DFT results

TaW2S2Se4 (space group P3m1) by rVV10 => lowest zone-center optical phonon frequency (negative if imaginary) 16.12 cm⁻¹
delafossite copper indium oxide, +0.75% [11-20] uniaxial strain by AM05 => V/N 13.8 Å³/atom; vs experiment: unstrained CuInO2 (R-3m): volume = 13.60 Å³/atom (diffraction)
SrIrZn (space group P-6m2, no. 187) by DFT (PBEsol) => B0 74 GPa
Sr5Se4Te (space group Immm, no. 71), +1.2% [001] uniaxial strain by r2SCAN0 => theoretical E_gap 3.68 eV
MgYCo4 (space group F-43m, no. 216) by BEEF-vdW => E_f -0.14 eV atom⁻¹
ZrTi3Zn4 (space group P4mm, no. 99) by PET-MAD-S 1.6 (machine-learned potential) => V/N 16.3 Å³/atom
double perovskite strontium aluminum tantalate, pressure: 10 GPa by r2SCAN meta-GGA => V/N 11.3 Å³/atom
K2LaYO4 (space group P2/m, no. 10), shear strain of +3.38% between the [010] and [001] directions by r2SCAN meta-GGA => ⟨dNN⟩ 2.450 angstrom, shortest bond length from La to its first coordination sphere 2.426 angstrom, maximum first-shell bond length around lanthanum 2.447 angstrom
Mg2CdP2 (space group P3m1, no. 156) by PET-OMat-S (machine-learned potential) (remark: without LO-TO splitting) => maximum zone-center phonon frequency (no LO-TO splitting) 302 cm⁻¹
NbCoSi (space group F-43m) by DFT-LDA => V/N 14.1 Å³/atom
CsPtH2 (space group Cmcm) by OFR2 => E_f -0.33 eV atom⁻¹
ScZr4In (space group Cmmm, no. 65) by HSEsol => theoretical E_gap 0.00 eV
Li2CdGeSe2Te2 (space group C2, no. 5) by DFT-LDA => E_f -0.58 eV atom⁻¹
HfTaGa (space group Fmmm, no. 69) by optB88-vdW (remark: doubtful: it includes the strain energy of another functional's geometry) => E_f -0.37 eV atom⁻¹
HfW4VN6 (space group P3m1, no. 156) by DFT-LDA (remark: not the ground state; doubtful) => DOS near EF (about ±0.4 eV) 0.599 states/eV per atom
TlCoF6 (space group R-3, no. 148) by AM05 => DOS near EF (about ±0.2 eV) 0.862 states/eV per atom, spin polarization near the Fermi level -99.53 %, largest on-site spin moment 3.062 μ_B
Au (gold), +0.75% [111] uniaxial strain by optB86b-vdW => DOS near EF (about ±0.2 eV) 0.288 states/eV per atom, ⟨vF⟩ 13.37 10⁵ m/s, direction-averaged Drude plasma frequency 8.871 eV, bare in-plane plasma frequency ωp,ab 8.888 eV, Drude ħω_p (c-axis component) 8.838 eV, direction-averaged ρλ 8.493 10⁻¹⁶ Ω m²; vs experiment: unstrained Au (Fm-3m): plasma energy = 9.02 eV (Drude fit to measurements, epsilon infinity taken as 1), plasma energy = 9.03 eV, plasma energy = 8.89 eV (Drude fit to optical data)
BaCaF2Br2 (space group P4mm, no. 99) by DFT (PBEsol) => θD from the mean sound velocity 242.8 K
NiPdSi4 (space group P4/mmm, no. 123) by DFT (PBEsol) (remark: doubtful: the cell and its end members may not have kept one structure) => enthalpy of mixing ΔH_mix from the Fm-3m end members NiSi2 and PdSi2 13.47 meV/atom
Cs4Sr4P2BiAs (space group I4mm) by DFT-LDA (remark: doubtful) => directional harmonic mean hole mass ⟨1/mh*⟩⁻¹ 1.060 m₀
InGa3P3As (space group R3m), -0.5% biaxial strain in the (0001) plane by HSE06 hybrid DFT => theoretical E_gap 1.17 eV
SrPbTeO6 (space group P312, no. 149) by MACE-MPA-0+D3(BJ) (machine-learned potential) => elastic stiffness c44 34.02 GPa, Poisson's ratio from the Hill-averaged bulk and shear moduli 0.295, polycrystalline longitudinal sound velocity 4.638 km/s, polycrystalline transverse sound velocity 2.499 km/s, θD from the mean sound velocity 332.5 K
Ta2TiMo9 (space group Immm, no. 71) by DFT (PBEsol) => DOS near EF (about ±0.4 eV) 0.544 states/eV per atom, isotropic shear modulus μ (Hill approximation) 111.5 GPa, E_VRH 292.0 GPa, maximum zone-centre phonon frequency ω_max of the modelled cell 283.8 cm⁻¹, enthalpy of mixing ΔH_mix from the Immm end members TiMo3 and TaMo3 -3.281 meV/atom, Poisson's ratio from the Hill-averaged bulk and shear moduli 0.309
SnSi3 (space group Cm, no. 8), (001) biaxial strain, ε = +3% by DFT-LDA => E(ε) − E(0) 19.28 meV/atom, ⟨σ∥⟩ (tension positive) 4.416 GPa